First-principles data

Within r2SCAN, Co1 U1 (space group I2₁3) is found to have a net magnetic moment of 0.00 μB per atom. In experiments on Ga1 N3 Sr3 (P63/m), the density is 4.616 g/cm³ (hexagonal, 235 K, calculated from X-ray cell). Within HSE06, Ga1 N3 Sr3 (space group P6₃/m) is found to have a calculated least direct gap of 1.55 eV, a density of 4.65 g/cm³ and an energy above competing phases of -21 meV/atom. Within r2SCAN+rVV10, Co3 Cs2 S4 (space group Ibam) is found to have a density of 4.41 g/cm³, an energy above competing phases of -46 meV/atom and a cohesive energy of 4.07 eV/atom. Within GW (G0W0@r2SCAN), Cl1 In1 La2 S4 (space group Pbam) (start: r²SCAN) is found to have a calculated band gap of 2.50 eV. Sr2Mn2NiSb4 (space group P4mm) was studied in PBE, where its calculated band gap equals 0.00 eV. Within r2SCAN, CaMgAl (space group Cmcm) is found to have a volume of 24.3 Å³ per atom. Ca1 H1 K3 O8 P2 (space group C2/m) was studied in DD-r2SCANH, where its excess of the least direct gap over the band gap by DD-r2SCANH equals 0.00 eV. In the lab, TeO2 (alpha-TeO2 (paratellurite), P41212) shows a smallest direct gap of 3.79 eV (powder, diffuse reflectance spectroscopy). Within HSE06, γ-tellurium dioxide is found to have a calculated least direct gap of 4.47 eV. Ag1 Ca4 Li3 (space group Im3̄m) was studied in PBE, where its net magnetic moment equals 0.00 μB per atom. As measured, LiYO2 (P21/c) has a volume of 12.87 Å³/atom (diffraction). monoclinic LiYO₂ was studied in r2SCAN, where its volume equals 13.0 Å³ per atom. Cs2CaSc2S5 (space group R3m) was studied in r2SCAN+rVV10, where its net magnetic moment equals 0.00 μB per atom. Within r2SCAN, N3 V1 Zn2 (space group Cmc2₁) is found to have an electronic permittivity by r2SCAN of 8.10.